1. D023 MnPd$_{3}$ (I4/mmm, #139), spins alternating (001) planes: DFT-PBE (remark: doubtful) DOS near E$_{F}$ (about ±0.4 eV) 0.739 states/eV per atom
2. Ge$_{2}$SiC (Pmm2, #25), at 7.5 GPa: GFN1-xTB (tight binding) DOS near E$_{F}$ (about ±0.4 eV) 0.215 states/eV per atom
3. K$_{3}$NaCrCl$_{6}$ (R$\bar{3}$m, #166), at 2 GPa: LAK DOS near E$_{F}$ (about ±0.4 eV) 0.233 states/eV per atom, spin polarization around the Fermi energy 100 %, maximum local spin moment 3.754 μ_B
4. ZrWGe$_{4}$ (P2, #3), +1.5% biaxial strain in the (001) plane: optB88-vdW DOS near E$_{F}$ (about ±0.4 eV) 0.374 states/eV per atom
5. Mn3SnN (R-3m), +2.4% biaxial strain in the (0001) plane: DFT (r2SCAN) DOS near E$_{F}$ (about ±0.4 eV) 0.426 states/eV per atom, maximum local spin moment 3.030 μ_B; vs experiment: unstrained Mn3SnN (Pm-3m): ordered moment 2.5 μB (powder, for Mn, 250 K, neutron diffraction)
6. TiNbO$_{4}$ (P2$_{1}$/c, #14): DFT-PBE (remark: doubtful) DOS near E$_{F}$ (about ±0.4 eV) 0.550 states/eV per atom, spin polarization around the Fermi energy 55.33 %
7. In$_{4}$Al$_{2}$N$_{3}$Sb$_{3}$ (Cm, #8): DFT-PBE (remark: doubtful) DOS near E$_{F}$ (about ±0.4 eV) 0.250 states/eV per atom
8. Hf$_{2}$Ta$_{2}$TiSe$_{10}$ (P3m1, #156): rev-vdW-DF2 DOS near E$_{F}$ (about ±0.4 eV) 0.358 states/eV per atom
9. gamma-VH$_{2}$: DFT (r2SCAN) DOS near E$_{F}$ (about ±0.4 eV) 0.480 states/eV per atom, maximum zone-centre phonon frequency ω$_{max}$ of the modelled cell 1445 cm-1
10. Nb$_{4}$AlC$_{3}$ MAX phase, at 4 GPa: DFT-PBE DOS near E$_{F}$ (about ±0.4 eV) 0.294 states/eV per atom
11. TaAl$_{5}$ (R$\bar{3}$c, #167): DFT-PBE DOS near E$_{F}$ (about ±0.4 eV) 0.278 states/eV per atom
12. Ti$_{3}$VO$_{8}$ (Immm, #71): DFT-PBE (remark: doubtful) DOS near E$_{F}$ (about ±0.4 eV) 0.278 states/eV per atom, spin polarization around the Fermi energy 89.09 %
13. HfZr$_{5}$N$_{6}$ (P2/m, #10): DFT (r2SCAN) DOS near E$_{F}$ (about ±0.4 eV) 0.305 states/eV per atom
14. Ta$_{4}$WZr$_{2}$C$_{7}$ (Cm, #8): AM05 DOS near E$_{F}$ (about ±0.4 eV) 0.290 states/eV per atom
15. Nb2W2SSe7 (P3m1), at 8 GPa: PBE+D3(BJ) DOS near E$_{F}$ (about ±0.4 eV) 0.387 states/eV per atom
16. HfTi$_{4}$Se$_{10}$ (P$\bar{3}$m1, #164), +2.4% biaxial strain in the (0001) plane: SCAN DOS near E$_{F}$ (about ±0.4 eV) 0.212 states/eV per atom
17. Pb$_{2}$Si$_{4}$C$_{5}$Ge (P3m1, #156): DFT-PBE DOS near E$_{F}$ (about ±0.4 eV) 0.139 states/eV per atom
18. HfTi$_{2}$V$_{3}$N$_{6}$ (C2/m, #12): DFT (r2SCAN) DOS near E$_{F}$ (about ±0.4 eV) 0.550 states/eV per atom
19. W$_{3}$NbS$_{4}$Te$_{4}$ (Pm, #6), +2.4% biaxial strain in the (010) plane, other dimensions held: PBE+D3(BJ) DOS near E$_{F}$ (about ±0.4 eV) 0.358 states/eV per atom, energy difference ΔE with respect to the unstrained lattice 8.467 meV atom⁻¹, mean biaxial stress (tension positive) 2.391 GPa
20. Nb$_{2}$W$_{2}$Se$_{7}$Te (Cm, #8), +1.5% biaxial strain in the (100) plane: GFN1-xTB (tight binding) DOS near E$_{F}$ (about ±0.4 eV) 0.546 states/eV per atom, energy difference ΔE with respect to the unstrained lattice 2.839 meV atom⁻¹, mean biaxial stress (tension positive) 1.661 GPa
21. Ga$_{3}$Te$_{4}$ (Fd$\bar{3}$m, #227): PBE+D3 DOS near E$_{F}$ (about ±0.4 eV) 0.321 states/eV per atom
22. Sr$_{2}$NbRuO$_{6}$ (I4/m, #87): DFT-PBEsol (remark: doubtful) DOS near E$_{F}$ (about ±0.4 eV) 0.299 states/eV per atom, spin polarization around the Fermi energy -52.48 %
23. Mn$_{3}$SnP (R$\bar{3}$m, #166): DFT (r2SCAN) DOS near E$_{F}$ (about ±0.4 eV) 0.452 states/eV per atom, maximum local spin moment 3.131 μ_B
24. NbWMo$_{2}$Si$_{8}$ (I$\bar{4}$m2, #119): SCAN DOS near E$_{F}$ (about ±0.4 eV) 0.229 states/eV per atom
25. LiV$_{2}$O$_{4}$ (Fd$\bar{3}$m, #227), -4.5% uniaxial strain along [001]: SCAN DOS near E$_{F}$ (about ±0.4 eV) 0.300 states/eV per atom, spin polarization around the Fermi energy 91.70 %, maximum local spin moment 1.406 μ_B
26. RbAgCuBr$_{4}$ (P4$_{2}$/mmc, #131): r²SCAN+D3(BJ) DOS near E$_{F}$ (about ±0.4 eV) 0.174 states/eV per atom
27. Co$_{2}$Ni$_{2}$SiGe (Pm, #6), +1.5% uniaxial strain along [001], other dimensions held: SCAN (remark: doubtful) DOS near E$_{F}$ (about ±0.4 eV) 0.711 states/eV per atom
28. W2CuNiAl8 (P4/mmm): DFT-PBEsol DOS near E$_{F}$ (about ±0.4 eV) 0.190 states/eV per atom
29. Ru4PdNi3Si4 (Pm), -0.5% uniaxial strain along [010]: LAK DOS near E$_{F}$ (about ±0.4 eV) 0.647 states/eV per atom
30. MnRuCo$_{2}$Pt$_{2}$Ni$_{2}$ (P4/mmm, #123): DFT-PBEsol DOS near E$_{F}$ (about ±0.4 eV) 1.153 states/eV per atom, spin polarization around the Fermi energy -7.59 %, maximum local spin moment 3.387 μ_B
31. NbW$_{3}$Si$_{8}$ (Immm, #71): DFT (r2SCAN) (remark: doubtful: the average over energy may be far from the value at the Fermi level itself, and can even change the other way) DOS near E$_{F}$ (about ±0.4 eV) 0.221 states/eV per atom
32. Pb$_{3}$C$_{2}$Ge (Cmc2$_{1}$, #36), at 2 GPa: DFT-PBEsol DOS near E$_{F}$ (about ±0.4 eV) 0.351 states/eV per atom